First-principles data

Crystal; Symmetry; System; Theory; Remark; Result; lab value
TaNi4Al3; R-3m; -; r2SCAN; -; net spin moment 0.00 μB/atom; -
NiGe2(311) surface; Cmce; no spin; r2SCAN; -; specific surface energy 0.85 J/m²; -
Li2SrO2; P-3m1; -; r2SCAN+U ΔSCF, scaled to measurement; -; estimated energy of the first Ce³⁺ 4f–5d absorption band 2.73 eV; -
TlIn5GaO9F3; P1; -; r2SCAN+rVV10; -; B0 160 GPa; -
BaMgCdTe3; Cmcm; -; r2SCAN; -; "volumetric mass density 5.53 g/cm3; energy relative to the most stable decomposition products 81 meV/atom; energy of cohesion 3.11 eV atom⁻¹"; -
Ce6SiO12(21-31) surface; R-3; -; r2SCAN; -; E_ads of H2O (r2SCAN) -1.03 eV; -
Sc3GeSe2; Immm; -; r2SCAN; -; "shear modulus G 57 GPa; modulus of elasticity 140 GPa"; -
Mo7Se8(10-11) surface; P31; -; r2SCAN; on the second side of (10−11), with the saddle 0.43 eV below the gas; r2SCAN activation energy for NH3 dissociation from the gas phase 0.00 eV; -
ZnAl2SnN4; Pc; -; r2SCAN; -; volume 11.8 Å3/atom; -
GeTa2O6; C2/c; -; a learned potential, on slabs that it relaxed and DFT didn't; -; "mean surface energy γ of the equilibrium morphology (slabs relaxed by ML force field, not by DFT) 0.86 J/m²; area fraction of the dominant facet family in the Wulff shape (MLIP-relaxed slabs, no DFT relaxation) 44 %; flatness of the equilibrium crystal shape from slabs relaxed with a machine-learning potential rather than DFT 1.86; elongation of the equilibrium crystal shape from slabs relaxed with a machine-learned potential rather than DFT 1.08; ECS sphericity from MLFF-relaxed slabs without DFT relaxation 0.84"; -
NaGeSiN3; P21; (001) surface; r2SCAN+rVV10; -; "electron affinity at the semilocal level 0.81 eV; VBM depth below vacuum (semi-local functional) 4.80 eV"; -
RaHfSe3; Pnma; -; HSE06; -; calculated band-gap energy 1.26 eV; -
Sr4Co3O10; P21/c; -; r2SCAN; -; B0 115 GPa; -
perovskite KTaO3; -; ion: H, by: interstitial, directions: 3; HSE06 (on a learned potential's structures, which DFT didn't relax again where its forces were small, with any size correction from that potential's own relaxations, and in HSE06's lattice); -; energy barrier for interstitial hydrogen migration in three dimensions with the HSE06 hybrid functional 0.55 eV; -
CsPt2Zn2; I4/mmm; -; r2SCAN+rVV10; -; volume 21.1 Å3/atom; -
La5Sc(021) surface; Cmcm; -; LDA; -; work function φ 3.21 eV; -
FeCoAs(331) surface; F-43m; -; r2SCAN; -; specific surface energy 1.71 J/m²; -
Rb2MgSnS4; I-42m; -; r2SCAN+rVV10; -; ΔHf -1.25 eV atom⁻¹; -
Al2GeTe; I-42d; -; HSE06+D3; -; ΔHf -0.20 eV atom⁻¹; -
PbIn15O24; P1; -; HSE06; -; volume 13.2 Å3/atom; -
MnAuAlO4; P2/c; -; r2SCAN+U; the magnetic order is undecided; "maximum on-site magnetic moment 2.69 μB; saturation magnetic polarisation Js 0.41 T; energy by which FM order is favored over the best competing order 0.0 meV per magnetic atom"; -
Co2HfGe; P63/mmc; -; r2SCAN; -; "volumetric mass density 10.83 g/cm3; energy relative to the most stable decomposition products 90 meV/atom; energy of cohesion 5.32 eV atom⁻¹; N(EF) 0.39 per eV per atom"; -
Sc4Hf7N12; C2/m; -; r2SCAN; -; ΔHf -2.01 eV atom⁻¹; -
SrPbTi2O6; I4mm; -; HSE06; -; calculated band-gap energy 3.22 eV; Pb0.5Sr0.5TiO3 (alloy): optical gap = 3.55 eV (film)
Co4GaGe5; P-3m1; -; r2SCAN; -; volume 13.5 Å3/atom; -
PbSn2O6; P42/mnm; -; HSE06; -; "calculated lowest direct bandgap 1.66 eV; bandgap calculated with spin–orbit coupling (SOC) 1.69 eV"; -
orthorhombic TiNiSi(101) surface; -; slab: large; the study of adsorption in BEEF-vdW (on RPBE's structures); -; σ_BEEF-vdW(ΔE_ads(H)) 0.06 eV; -
SmInS2; R-3m; -; HSE06; 4f levels left out; calculated band-gap energy 1.79 eV; -
Sr3(BO3)2; R-3c; -; an estimate of Ce³⁺'s light (PBEsol ΔSCF and a learned potential's force constants, scaled to measurement); -; estimated photon energy of 5d → 4f emission from trivalent cerium 3.13 eV; -
RhPt4Ga2(110) surface; Ibam; -; r2SCAN; -; r²SCAN adsorption energy E_ads of molecularly adsorbed H2O -0.51 eV; -
Zr2TaSi2; P4/mbm; -; PBEsol; -; net spin moment 0.00 μB/atom; -
Nd2Mn2O7; Fd-3m; -; r2SCAN; 4f moments left out; "maximum on-site magnetic moment 2.62 μB; saturation magnetic polarisation Js 0.53 T; energy by which FM order is favored over the best competing order 1 meV per magnetic atom"; -